Calculated properties

DFT-r2SCAN predicts that BaO6PbSn2 (Amm2) has a directionally averaged hole effective mass (harmonic mean) of 1.426 m₀. PET-OMat-S (machine-learned potential) predicts that rock-salt barium sulphide (Fm-3m) has a formation energy of -2.09 eV atom⁻¹. Experimentally, it has a formation enthalpy of -460 kJ/mol (298 K). AM05 predicts that SbI3 (antimony triiodide) (P63) has a cell volume per atom of 46.1 A^3/atom. In the lab, SbI3 (R-3) shows a volume of 42.20 Å³/atom (diffraction). DFT-r2SCAN gives LaZn2 (Imma) ((001) plane strained biaxially by +0.8%) a cell volume per atom of 22.2 A^3/atom. As measured, unstrained LaZn2 (Imma) has a volume of 23.00 Å³/atom (diffraction). mBJ predicts that BaCClNO (P21/m) (remark: doubtful) has a directionally averaged hole effective mass (harmonic mean) of 6.668 m₀. rev-vdW-DF2 predicts that Cd4SSeTe2 (Pm) has a computed band gap of 0.00 eV. optB88-vdW predicts that Ge2Si2Ti3Zr (Pmm2) (remark: doubtful: it includes the strain energy of another functional's geometry) has a formation energy of -0.41 eV atom⁻¹. vdW-DF-cx predicts that Al3O9Sc2Y (Cmmm) (at 4 gigapascals) has a computed Eg^dir of 2.077 eV. PBE+U gives F9K3Mn2 (P1) a unit-cell edge length a of 6.027 angstrom, a lattice constant b of 6.035 angstrom and a c of 14.78 angstrom. PBE+D3 predicts that Mg3B2O6 (Pnnm) has a computed band gap of 5.17 eV. DFT-PBE gives Ba2SrTi3O9 (P-3m1) a cell volume per atom of 12.8 A^3/atom. PET-OMAD-S (machine-learned potential) gives ZnSiN2 (zinc silicon nitride) (R3m) a cell volume per atom of 10.5 A^3/atom.